Calculated properties

| Crystal | Space group | System | Theory | Remark | Result | lab value |
|---|---|---|---|---|---|---|
| Sc2LuRb3Po6 | C2/m, No. 12 | - | DFT-r2SCAN | - | bulk modulus 28 GPa | - |
| CuIr8(110) surface | I4/mmm, No. 139 | film thickness 17.2 Å | DFT-r2SCAN | - | mean distance to the nearest neighbour 2.649 Å; distance between the film's outermost nuclei 15.12 Å; shortest distance between two atoms 2.609 Å | - |
| AlGaPd | I4mm, No. 107 | - | DFT-PBEsol | - | formation energy -0.55 eV per atom | - |
| La2PtSi | P21/m | - | DFT-r2SCAN | - | density of states within about 0.4 eV of the Fermi level 0.711 states/eV per atom; shear modulus (Hill average) 22.29 GPa; Young's modulus (Hill average) 60.33 GPa; highest zone-centre vibration of the computed cell 232.3 cm⁻¹; Poisson's ratio (Hill average) 0.353; longitudinal speed of sound in a polycrystal 3.513 km/s | - |
| CrIr3 | Pm-3m | (111) surface, 4.4 Å film | DFT-HSE06 | doubtful | work function 4.99 eV | - |
| NiFe3Zr2 | P63/mmc, No. 194 | - | DFT-PBEsol | doubtful | density of states within about 0.4 eV of the Fermi level 1.050 states/eV per atom; largest spin moment on one atom 1.417 μB | - |
| Nb3Mo | P4/mmm | neutral Nb vacancy (next to 4 Mo and 4 Nb), 32-atom cell, Mo-rich | DFT-HSE06 | doubtful: it includes the strain energy of another functional's geometry | formation energy 3.59 eV | - |
| Ti3Ru2Rh | P4/mmm | - | PBEsol+DMFT | - | largest lasting moment of a d shell in the paramagnet 0.088 μB; largest instantaneous moment of a d shell 1.567 μB; mass enhancement of the quasiparticles 1.163 | - |
| Rb2PdH4 | I4/mmm | - | DFT-r2SCAN | - | volume 21.3 Å³ per atom | Rb2PdH4 (P42/mnm): volume = 20.60 Å³/atom (diffraction) |
| Cr3Si-type V3Ge | - | Sn incorporated on the Ge sublattice (Sn_Ge), site fraction 1/8 | DFT-PBEsol | - | substitution energy 1.18 eV | - |
| L12 TiPt3 | Pm-3m | Lu substituting for Ti, 1 in 8 | optB88-vdW | doubtful: it includes the strain energy of another functional's geometry | substitution energy -1.18 eV | - |
| InSb2Se | - | neutral Se-on-In antisite in a sheet, 36-atom cell | DFT-PBEsol | - | density of states within about 0.4 eV of the Fermi level 0.395 states/eV per atom | - |